Calculated properties

Task: estimate the DFT (PBEsol) result for CaAgSbO4 (I-4, #82).
Answer: elastic constant C13 41.93 GPa, elastic constant C33 36.54 GPa, elastic constant C44 5.64 GPa, Poisson's ratio (Hill average) 0.454, longitudinal speed of sound in a polycrystal 3.236 km/s and transverse speed of sound in a polycrystal 0.938 km/s

In the lab, unstrained CoPdO2 (delafossite, R-3m) shows a band gap of 0 eV (metallic, no gap).
Q: What does PBEsol+DMFT give for CoPdO2 delafossite ([1-100] axis strained uniaxially by +1.5%)?
A: The theoretical band gap is 0.0 eV.